DFT results

## K$_{4}$Os$_{2}$TaNbO$_{12}$ (space group I4$_{1}$/amd)
HSE06+D3 results
ρ: 6.97 g/cm3

## BiHgO2I (space group Pnma)
r2SCAN+rVV10 results
ρ: 8.44 g/cm3
cohesive energy (E$_{coh}$): 2.92 eV/atom

## Li2MgTl (space group Fm-3m)
DFT (PBE) results
V/N: 19.5 Å^3/atom
experimental value: volume = 19.68 Å³/atom (diffraction)

## SrRh$_{4}$BiAs$_{2}$ (space group P4/mmm)
r2SCAN meta-GGA results
magnetic moment per atom: 0.00 μB/atom

## HfOS (space group P4/nmm)
DFT (PBE) results
calculated E$_{gap}$: 1.11 eV

## Gd$_{6}$SiSb$_{2}$ (space group P$\bar{6}$2m)
DFT (PBE) results
V/N: 28.2 Å^3/atom

## AgCuS (silver copper sulfide) (space group Cmcm)
DD-r2SCANH with spin-orbit coupling results
calculated E$_{gap}$: 0.94 eV
experimental value: AgCuS (room-temperature orthorhombic (beta), Cmc21): band gap = 0.9 eV (optical diffuse reflectance)

## CsCl-type CsBr (space group Pm-3m)
r2SCAN+rVV10 results
ρ: 4.57 g/cm3
formation energy ΔE$_{cp}$ relative to the most competing phases: -334 meV per atom
cohesive energy (E$_{coh}$): 3.19 eV/atom
experimental value: density = 4.44 g/cm³ (CsCl type, 293 K), cohesive energy = 141.9 kcal/mol

## RbSbF$_{6}$ (rubidium hexafluoroantimonate) (space group P4$_{2}$/mcm)
r2SCAN meta-GGA results
calculated E$_{gap}$: 6.33 eV

## alpha-TeO2 (space group P41212)
r2SCAN meta-GGA results
V/N: 15.1 Å^3/atom
experimental value: volume = 14.70 Å³/atom (diffraction)

## AuNTi₂Zr (space group #123)
r2SCAN meta-GGA results
maximum magnetic moment on an individual atom: 0.38 Bohr magnetons
μ$_{0M}$: 0.00 T
Fermi-level spin polarization magnitude: 0.0 %
ferromagnetic stabilization energy relative to the lowest competing magnetic order: -9.2 meV per magnetic atom

## Ag$_{2}$MnHfSe$_{4}$ (space group I$\bar{4}$2m)
DFT (PBE) results
heat of formation: -0.54 eV/atom

## LaBi2O4I (space group P4/mmm)
DFT (PBE) results
V/N: 20.1 Å^3/atom
experimental value: volume = 19.32 Å³/atom (diffraction)

## NbMn2As (space group Fm-3m)
DFT (PBE) results
K$_{0}$: 222 GPa

## LiMn$_{2}$AgAs$_{2}$ (space group P4/nmm)
HSE06 hybrid DFT results
magnetic moment per atom: 0.00 μB/atom

## K3CoO3I (space group P63/m)
r2SCAN+U+rVV10 results
ρ: 3.21 g/cm3
formation energy ΔE$_{cp}$ relative to the most competing phases: 39 meV per atom